First-principles data

[mBEEF] TaHf7N4 in P3m1, trigonal, (0001)-plane biaxial strain: +0.8%: density of electronic states g(E) within roughly 0.4 eV on either side of the Fermi level = 0.540 states/eV per atom
[SevenNet-0 (machine-learned potential)] Cu2Al2SeTe3 in C2, monoclinic: G_Hill = 17.12 GPa, Hill-averaged Young's modulus = 46.40 GPa, Poisson's ratio from the Hill-averaged bulk and shear moduli = 0.355, speed of sound (longitudinal, polycrystalline) = 3.888 km/s, polycrystalline shear wave velocity = 1.844 km/s, Debye temperature (elastic) = 207.2 K
[HSE06] SrCuSF in P4/nmm: volume per atom = 17.0 Å3/atom; vs experiment: volume = 16.94 Å³/atom (diffraction)
[r2SCAN+D4] C18H4Cl4As4S4 in P-1, triclinic, -3% uniaxial deformation along [001]: theoretical bandgap = 0.90 eV
[PBEsol] ZrGeO4 in P4/nbm, tetragonal, (001)-plane biaxial strain: +2%, cell clamped out of plane: E_strained − E_unstrained = 12.94 meV atom⁻¹, average of the two in-plane principal stresses (tension taken as positive) = 9.663 GPa
[r2SCAN+D4] CH3F2NOS in P-1, -1% biaxial strain in the (100) plane: volume per atom = 11.0 Å3/atom
[RPA@r2SCAN] CaTaNO2 in P4mm, tetragonal: E_form = -2.50 eV atom⁻¹
[LDA] SnSTe in P21/m: density of electronic states g(E) within roughly 0.2 eV on either side of the Fermi level = 0.317 states/eV per atom, energy difference ΔE with respect to the P2/m phase = -22.58 meV atom⁻¹